Calculated properties

Ga3AlN4 [P3m1], -1.2% biaxial strain in the (10-10) plane by GFN1-xTB (tight binding) → mean atomic volume 12.6 Å³ per atom
orthorhombic calcium fluoride (CaF₂) [Pnma, #62], at 2.5 GPa by rSCAN → calculated band-gap energy 8.91 eV [measured: CaF2 (Fm-3m) at ambient pressure: optical gap = 11.11 eV (single crystal, synchrotron normal-incidence reflectance)]